Simulation summary

| Crystal | Symmetry | System | Functional | Remark | Result | lab value |
|---|---|---|---|---|---|---|
| SnGeSi10 | #6 | - | MACE-MPA-0 (machine-learned potential) | - | polycrystalline shear modulus in the Voigt-Reuss-Hill approximation 42.86 GPa; E_Hill 109.3 GPa; maximum phonon frequency at Γ (simulation cell) 423.5 cm-1; enthalpy of mixing ΔH_mix from the P2/m end members GeSi5 and SnSi5 -0.932 meV/atom; Poisson's ratio (Hill) 0.275; Vickers hardness predicted by an empirical model 6.472 GPa | - |
| GeSb2SeTe3 | #160 | - | DFT-HSE06 | - | computed VBM–CBM gap 0.49 eV | - |
| Sn2GeSiO8 | #3 | neutral Ge(Si), relative to the pure elements, supercell of 48 atoms | RPBE | doubtful: it includes the strain energy of another functional's geometry | ΔE_f 3.54 eV | - |
| Sr2ZnN2 | #69 | - | SevenNet-l3i5 (machine-learned potential) | - | volume 19.4 Å³/atom | Sr2ZnN2 (I4/mmm): volume 19.24 Å³/atom (diffraction) |
| TaSe2 (tantalum diselenide) | #194 | two-dimensional (2D) nanosheet, 2-layer-thick film | PBE+D3(BJ) | - | work function Φ 5.39 eV | TaSe2 (P63/mmc): work function 5.5 eV (film, 4 layers, in-situ ultraviolet photoemission) |
| InGaP2 | #8 | - | DFT-PBEsol | - | hole effective mass m_h* harmonically averaged over directions 0.180 mₑ | - |
| cotunnite-type calcium hydride(010) slab | - | d_slab = 8.8 Å | HSE06@PBE | - | E_vac − E_CBM 0.88 eV | - |
| Sn3Ge2Si11 | #8 | neutral Sn(Ge) (next to 1 Si and 3 Sn), relative to the pure elements, supercell of 48 atoms | DFT-PBEsol | doubtful: it includes the strain energy of another functional's geometry | ΔE_f 0.42 eV | - |
| GeSi2O6 | #5 | - | DFT-PBEsol | - | cell length a 8.666 Å; unit-cell parameter b 4.931 Å; unit-cell parameter c 5.511 Å; density 3.170 g/cc; mean nearest-neighbor separation 1.639 Å; angle between the a and c axes of the conventional cell 90.64 ° | - |
| PtSeTe | #156 | neutral v(Se), 27-atom host supercell | DFT-PBE | - | DOS near E_F (about ±0.4 eV) 0.364 states/eV per atom | - |
| In4TeSe2S | P3m1 | - | MACE-MPA-0+D3(BJ) (machine-learned potential) | - | polycrystalline shear modulus in the Voigt-Reuss-Hill approximation 11.10 GPa; E_Hill 29.16 GPa; C11 58.15 GPa; C12 21.74 GPa; C13 10.65 GPa; C33 39.26 GPa | - |
| Zr2PtCu | - | (110) film, about 9 Å thick | DFT-PBE | - | work function Φ 3.71 eV | - |